{"compound": "tetragonal Mg2SiTe4", "space_group": "#121", "method": "r2SCAN meta-GGA", "remark": "doubtful", "mh* (harmonic average over directions) [m_e]": 0.965}
{"compound": "trigonal NaFeAlH6", "space_group": "#149", "system": "biaxial ε∥ = -1.5%, (0001) plane", "method": "HSE06 hybrid DFT", "remark": "doubtful", "mh* (harmonic average over directions) [m_e]": 7.021}
{"compound": "monoclinic ordered In0.4Al0.6N", "space_group": "#12", "method": "GLLB-SC", "mh* (harmonic average over directions) [m_e]": 0.677}
{"compound": "monoclinic YScAl4N6", "space_group": "#6", "system": "+2.4% strain applied along the [001] axis", "method": "DFT (PBEsol)", "mh* (harmonic average over directions) [m_e]": 0.460, "ΔE vs. the undeformed cell [meV per atom]": 7.968, "uniaxial stress (+ tensile, − compressive) [GPa]": 10.74}
{"compound": "TiSi4C5", "space_group": "R3m", "system": "+2% uniaxial strain along [1-100], other dimensions held", "method": "GFN1-xTB (tight binding)", "mh* (harmonic average over directions) [m_e]": 1.289, "ΔE vs. the undeformed cell [meV per atom]": 4.989, "uniaxial stress (+ tensile, − compressive) [GPa]": 6.987}
{"compound": "tetragonal ordered CdSe0.2Te0.8", "space_group": "#119", "method": "DFT (PBEsol)", "mh* (harmonic average over directions) [m_e]": 0.137}
{"compound": "monoclinic Ag2CaI4", "space_group": "#12", "method": "r2SCAN meta-GGA", "remark": "doubtful", "mh* (harmonic average over directions) [m_e]": 0.612}
{"compound": "orthorhombic CI3F", "space_group": "#62", "system": "at 3 gigapascals", "method": "DFT-LDA", "remark": "doubtful", "mh* (harmonic average over directions) [m_e]": 0.942}
{"compound": "beta-Al2TiO5", "space_group": "#63", "method": "DFT (PBEsol)", "mh* (harmonic average over directions) [m_e]": 1.028}
{"compound": "triclinic C7H6N4Te", "space_group": "#2", "method": "optB88-vdW", "remark": "doubtful", "mh* (harmonic average over directions) [m_e]": 2.755}
{"compound": "triclinic C16H22Br6F2N2Si", "space_group": "#2", "method": "HSE06+D3", "remark": "doubtful", "mh* (harmonic average over directions) [m_e]": 5.448}
{"compound": "HfZr2S5Te", "space_group": "P1", "system": "+2% biaxial strain in the (001) plane", "method": "optPBE-vdW", "mh* (harmonic average over directions) [m_e]": 0.858}
{"compound": "triclinic C4H20B4Cl2N2O6", "space_group": "#2", "system": "at 1 gigapascals", "method": "rVV10", "remark": "doubtful", "mh* (harmonic average over directions) [m_e]": 5.732}
{"compound": "InAl5As3P3", "space_group": "P3m1", "method": "r2SCAN meta-GGA", "mh* (harmonic average over directions) [m_e]": 0.320}
{"compound": "trigonal Mg2BeCd3Te6", "space_group": "#156", "method": "mBJ", "mh* (harmonic average over directions) [m_e]": 0.440}
{"compound": "cubic KTaO3", "space_group": "#221", "system": "biaxial ε∥ = -1%, (110) plane", "method": "r2SCAN meta-GGA", "remark": "doubtful", "mh* (harmonic average over directions) [m_e]": 1.456}
{"compound": "triclinic C7H3ClN2O2", "space_group": "#2", "system": "at 3 gigapascals", "method": "HSE06+D3(BJ)", "remark": "doubtful", "mh* (harmonic average over directions) [m_e]": 2.740}
{"compound": "tetragonal Cu5FCl4", "space_group": "#139", "method": "r2SCAN meta-GGA", "remark": "doubtful: the gap is so narrow that the bands may be inverted", "mh* (harmonic average over directions) [m_e]": 3.154}
{"compound": "NaZnAsO4", "space_group": "I-4", "method": "HSE06 hybrid DFT", "remark": "doubtful", "mh* (harmonic average over directions) [m_e]": 3.367}
{"compound": "cuprite Cu2O", "system": "shear strain of +6.75% between the [110] and [001] directions", "method": "r2SCAN meta-GGA", "mh* (harmonic average over directions) [m_e]": 0.412, "ΔE vs. the undeformed cell [meV per atom]": 1.260, "shear stress τ [GPa]": 0.497, "expt.": "unstrained Cu2O (cuprite, Pn-3m): hole mass 0.575 m_e (time-resolved cyclotron resonance)"}
{"compound": "monoclinic In3GaAl2As6", "space_group": "#8", "system": "biaxial ε∥ = +2.4%, (001) plane", "method": "TASK", "mh* (harmonic average over directions) [m_e]": 0.193, "median optical excitation energy [eV]": 4.846}
{"compound": "tetragonal BSb", "space_group": "#136", "method": "TASK", "mh* (harmonic average over directions) [m_e]": 0.236}
{"compound": "LaGaTeSe", "space_group": "Pm", "method": "DFT (PBEsol)", "mh* (harmonic average over directions) [m_e]": 0.394}
{"compound": "orthorhombic CaMgZr2O6", "space_group": "#31", "method": "mBJ", "mh* (harmonic average over directions) [m_e]": 1.134}
{"compound": "Kr", "space_group": "Fm-3m", "system": "at 8 GPa", "method": "DFT-LDA", "mh* (harmonic average over directions) [m_e]": 0.816}
{"compound": "monoclinic ordered In0.5Ga0.5P0.75As0.25", "space_group": "#6", "system": "biaxial ε∥ = +0.75%, (001) plane", "method": "DFT (PBEsol)", "remark": "doubtful: the gap is so narrow that the bands may be inverted", "mh* (harmonic average over directions) [m_e]": 0.091}
{"compound": "rhombohedral NaNCO", "space_group": "#160", "system": "biaxial ε∥ = -1.2%, (0001) plane", "method": "DFT-LDA", "mh* (harmonic average over directions) [m_e]": 2.056, "ΔE vs. the undeformed cell [meV per atom]": 0.592, "average in-plane normal stress (+ tensile, − compressive) [GPa]": -0.626}
{"compound": "Cd4SSe3", "space_group": "Pmm2", "system": "on the lattice of Hg4SSe3", "method": "r2SCAN meta-GGA", "mh* (harmonic average over directions) [m_e]": 0.273}
{"compound": "tetragonal Ba2CdH6", "space_group": "#139", "method": "DFT-LDA", "remark": "doubtful", "mh* (harmonic average over directions) [m_e]": 0.233}
{"compound": "RbCrSe2O8", "space_group": "P-3", "system": "on the lattice of RbCrS2O8", "method": "HSE06 hybrid DFT", "remark": "doubtful", "mh* (harmonic average over directions) [m_e]": 5.938}
{"compound": "monoclinic C2H12Ga2N2", "space_group": "#14", "system": "shear strain of +1.5% between the [001] and [010] directions", "method": "rMS-RPBEl", "remark": "doubtful", "mh* (harmonic average over directions) [m_e]": 4.331}
{"compound": "I2Br", "space_group": "C2", "system": "+1% uniaxial strain along [100]", "method": "SOGGA", "remark": "doubtful", "mh* (harmonic average over directions) [m_e]": 0.973}